Simulation summary

formula; space group; case; measured; functional; remark; result
ilmenite-type NaMnCl3; -; biaxially strained by -1.5% in the (11-20) plane; "unstrained NaMnCl3 (R-3): a = 6.591, c = 18.627 Å (diffraction); unstrained NaMnCl3 (ilmenite type, R-3): density = 2.62 g/cm³ (293 K, immersion in toluene)"; HSE06; -; "lattice constant c 18.47 Å; density 2.618 g/cm³; mean distance to the nearest neighbour 2.562 Å; shortest distance from Cl to its first shell of neighbours 2.514 Å; longest distance from Cl to its first shell of neighbours 2.903 Å; strain normal to the (11-20) plane 1.335 %"
ordered Si0.5Ge0.5; P-4m2; uniaxially strained by +2% along [100]; -; r2SCAN; -; "lattice constant c 11.00 Å; density 3.871 g/cm³; mean distance to the nearest neighbour 2.398 Å; shortest distance from Ge to its first shell of neighbours 2.402 Å; longest distance from Ge to its first shell of neighbours 2.453 Å; mean transverse strain -0.362 %"
beta-BeO; -; uniaxially strained by +3% along [100]; "unstrained BeO (tetragonal, rutile-like, P42/mnm): c = 2.74 Å (high-temperature phase, above 2050-2150 C); unstrained BeO (β, tetragonal, P42/mnm): density = 2.69 g/cm³ (theoretical density, high-temperature phase)"; r2SCAN; -; "lattice constant c 2.671 Å; density 2.877 g/cm³; mean distance to the nearest neighbour 1.619 Å; shortest distance from Be to its first shell of neighbours 1.619 Å; longest distance from Be to its first shell of neighbours 1.694 Å; mean transverse strain -0.723 %"
MgSc3Co2; P4/mmm; -; -; r2SCAN; doubtful: two programs disagree under PBEsol; lattice constant c 10.93 Å
Cs2RbMg3H9; R-3m; uniaxially strained by -1% along [11-20]; -; HSE06; -; "lattice constant c 22.22 Å; density 2.985 g/cm³; mean distance to the nearest neighbour 2.212 Å; shortest distance from Rb to its first shell of neighbours 3.045 Å; longest distance from Rb to its first shell of neighbours 3.169 Å; mean transverse strain 0.171 %"
Ca2AgO6I; R3; uniaxially strained by +1.5% along [1-100]; -; PBEsol; -; "lattice constant c 15.14 Å; density 4.734 g/cm³; mean distance to the nearest neighbour 2.016 Å; shortest distance from Ag to its first shell of neighbours 2.202 Å; longest distance from Ag to its first shell of neighbours 2.217 Å; mean transverse strain -0.694 %"
Ir5Al4Ge; P4/mmm; uniaxially strained by -1% along [110]; -; PBEsol; doubtful: the k-mesh, or the interpolation on it, may be too coarse; "lattice constant c 15.99 Å; mean transverse strain 0.420 %"
Ba2BiTaO6; R-3; biaxially strained by +1% in the (10-10) plane; -; r2SCAN; -; "lattice constant c 14.86 Å; density 7.966 g/cm³; mean distance to the nearest neighbour 2.176 Å; shortest distance from O to its first shell of neighbours 1.995 Å; longest distance from O to its first shell of neighbours 2.001 Å; strain normal to the (10-10) plane -1.490 %"
MgAg2SnSe4; I-42m; biaxially strained by -0.5% in the (100) plane; -; HSE06; -; "lattice constant c 12.41 Å; density 5.082 g/cm³; mean distance to the nearest neighbour 2.584 Å; shortest distance from Mg to its first shell of neighbours 2.607 Å; longest distance from Mg to its first shell of neighbours 2.607 Å; strain normal to the (100) plane 0.726 %"
TeSO4; Ima2; -; -; HSE06; doubtful: two programs disagree under PBEsol; lattice constant c 4.558 Å
BeCd3S2Se2; R3m; -0.5% biaxial strain in the (10-10) plane; -; r2SCAN; -; "lattice constant c 40.29 Å; density 4.912 g/cm³; mean distance to the nearest neighbour 2.411 Å; shortest distance from Cd to its first shell of neighbours 2.510 Å; longest distance from Cd to its first shell of neighbours 2.620 Å; strain normal to the (10-10) plane 0.572 %"
SnFBr; C2/m; at 4 GPa; -; rVV10; -; "lattice constant c 7.426 Å; density 5.864 g/cm³"
Ca4AsSeSCl; I-4m2; uniaxially strained by +1% along [100]; -; r2SCAN; -; "lattice constant c 11.82 Å; density 3.123 g/cm³; mean distance to the nearest neighbour 2.868 Å; shortest distance from Se to its first shell of neighbours 2.916 Å; longest distance from Se to its first shell of neighbours 3.036 Å; mean transverse strain -0.161 %"
CaNiF6; R-3; uniaxially strained by +4.5% along [1-100]; -; r2SCAN; -; "lattice constant c 13.84 Å; density 3.393 g/cm³; mean distance to the nearest neighbour 1.837 Å; shortest distance from Ni to its first shell of neighbours 1.771 Å; longest distance from Ni to its first shell of neighbours 1.775 Å; mean transverse strain -1.255 %"
YCrF6; R-3; biaxially strained by -1.5% in the (0001) plane; -; HSE06; doubtful: two programs disagree under PBEsol; "lattice constant c 14.21 Å; strain normal to the (0001) plane 0.684 %"
La2NiSi; R3m; -; -; r2SCAN; doubtful: two programs disagree under PBEsol; lattice constant c 17.74 Å